{"compound": "NiAg2", "space_group": "Immm", "method": "DFT (LDA)", "frequency of the lowest Γ-point optical mode (negative values denote imaginary frequencies) [cm⁻¹]": 131.1}
{"compound": "B-niobium pentoxide", "space_group": "C2/c", "method": "mBJ", "calculated band gap Eg [eV]": 3.3, "lab value": "Nb2O5 (phase not stated): band gap = 3.4 eV (approximate)"}
{"compound": "ZrCo2", "space_group": "Fd-3m", "system": "+1.5% biaxial strain in the (001) plane", "method": "EAM (force field)", "cell volume per atom [Å3/atom]": 14, "lab value": "unstrained ZrCo2 (Fd-3m): volume = 13.89 Å³/atom (diffraction)"}
{"compound": "K2ClBr", "space_group": "R-3m", "system": "+3% strain applied along the [11-20] axis", "method": "GW (G₀W₀@PBE)", "calculated band gap Eg [eV]": 7.2}
{"compound": "CsHgSb", "space_group": "P63/mmc", "method": "PET-MAD-S 1.6+D3(BJ) (machine-learned potential)", "frequency of the lowest Γ-point optical mode (negative values denote imaginary frequencies) [cm⁻¹]": 28.11}
{"compound": "Mg6SeSTe4", "space_group": "C222", "method": "PET-MAD-S 1.6+D3(BJ) (machine-learned potential)", "K0 [GPa]": 41}
{"compound": "Rb4ZrPtBr12", "space_group": "P-3m1", "method": "SevenNet-0 (machine-learned potential)", "formation energy [eV per atom]": -1.4}
{"compound": "SnGeTe2", "space_group": "Pm", "method": "DFT-r2SCAN", "remark": "doubtful: it includes the strain energy of another functional's geometry", "formation energy [eV per atom]": -0.1}
{"compound": "MnZnO2", "space_group": "Cm", "method": "MACE-MPA-0 (machine-learned potential)", "remark": "doubtful", "K0 [GPa]": 121}
{"compound": "Ta2MoCo9", "space_group": "R3m", "method": "DFT-PBEsol", "formation energy [eV per atom]": -0.2}
{"compound": "HfPtSi", "space_group": "F-43m", "system": "+3% uniaxial strain along [001]", "method": "DFT-PBE", "strain energy [meV atom⁻¹]": 6.431, "uniaxial stress σ (positive in tension) [GPa]": 3.648}
{"compound": "CuInSnO4", "space_group": "Pmc21", "method": "SevenNet-l3i5 (machine-learned potential)", "frequency of the lowest Γ-point optical mode (negative values denote imaginary frequencies) [cm⁻¹]": -81.68}
{"compound": "MgSn3O4", "space_group": "P4mm", "method": "rev-vdW-DF2", "formation energy [eV per atom]": -1.7}
{"compound": "ScTi2V", "space_group": "Pmm2", "method": "DFT-PBEsol", "DOS near EF (about ±0.2 eV) [states/eV per atom]": 1.290, "avg. Fermi velocity vF [10⁵ m/s]": 1.944}
{"compound": "iron platinum (FePt)", "space_group": "Pm-3m", "method": "DFT-PBEsol", "remark": "not the ground state; doubtful", "DOS near EF (about ±0.2 eV) [states/eV per atom]": 1.386}
{"compound": "Al2BP3", "space_group": "P3m1", "method": "MACE-MPA-0 (machine-learned potential)", "formation energy [eV per atom]": -0.3}